Simulation summary

tetradymite (Bi2Te2S) (R-3m)
functional: rev-vdW-DF2
theoretical smallest direct gap: 0.173 eV
measured: band gap 0.22 eV (polycrystal, from the Seebeck coefficient against temperature)

Mn3Co3Pt2Ni2 (P4mm)
functional: hybrid DFT (HSE06)
remark: doubtful: the cell isn't fully relaxed
density of states within about 0.2 eV of the Fermi level: 0.264 states/eV per atom
spin polarisation near the Fermi level: -11.11 %
largest spin moment on one atom: 4.190 μB

In3Al2As2Sb3 (Cm), +2% biaxial strain in the (001) plane
functional: HSEsol
theoretical band gap: 0.64 eV

tetragonal Al3MgSr (I-4m2, no. 119)
functional: DFT (PBEsol)
bulk modulus: 51 GPa

tetragonal Fe2Pb3Rh8SnZn2 (I4/mmm, no. 139), -0.8% uniaxial strain along [001]
functional: hybrid DFT (HSE06)
remark: doubtful: the run may have ended in a false, metastable or unconverged electronic or spin state
density of states within about 0.4 eV of the Fermi level: 0.316 states/eV per atom
spin polarisation near the Fermi level: -34.45 %
largest spin moment on one atom: 3.656 μB

orthorhombic CaCl8MgSr2 (Pmmm, no. 47)
functional: DFT (PBEsol)
volume: 28.6 Å³/atom

orthorhombic B4HfTi2 (Immm, no. 71)
functional: DFT (PBEsol)
density of states within about 0.2 eV of the Fermi level: 0.316 states/eV per atom
shear modulus (Hill average): 221.0 GPa
Young's modulus (Hill average): 504.6 GPa
Poisson's ratio (Hill average): 0.142
longitudinal speed of sound in a polycrystal: 8.443 km/s
transverse speed of sound in a polycrystal: 5.455 km/s

monoclinic Cd3Hg2Se2Te3 (Cm, no. 8)
functional: revTPSS
remark: doubtful: it includes the strain energy of another functional's geometry
energy of formation: -0.30 eV/atom

LaBi (Fm-3m)
functional: hybrid DFT (HSE06)
theoretical band gap: 0.00 eV
measured: band gap 0 eV (NaCl type, a metal, no gap)

InGaWO6 (P-31c)
functional: DFT (PBEsol)
remark: doubtful
hole mass (harmonic mean over directions): 2.048 m_e

tetragonal InMn (P4/mmm, no. 123)
functional: hybrid DFT (HSE06)
bulk modulus: 60 GPa

Ga4NP3 (P3m1), at 12 GPa
functional: hybrid DFT (HSE06)
theoretical band gap: 0.22 eV

orthorhombic CaCoOS (Cmc21, no. 36)
functional: DFT (r2SCAN)
largest spin moment on one atom: 2.374 μB
measured: CaCoOS (P63mc): ordered moment 2.72 μB (for Co, 8 K, neutron powder diffraction)

rhombohedral AuCu2GaHf4 (R-3m, no. 166)
functional: SOGGA
volume: 17.2 Å³/atom

tetragonal Cr2GaTa (P4/mmm, no. 123)
functional: r2SCAN+SOC
density of states within about 0.2 eV of the Fermi level: 0.552 states/eV per atom
largest spin moment on one atom: 2.291 μB
largest orbital moment on one atom, in size: 0.046 μB

monoclinic C6HF5O (Cc, no. 9), -3% uniaxial strain along [100], other dimensions held
functional: r2SCAN+D3(BJ)
energy relative to the unstrained cell: 1.026 meV/atom
uniaxial stress, positive in tension: -1.035 GPa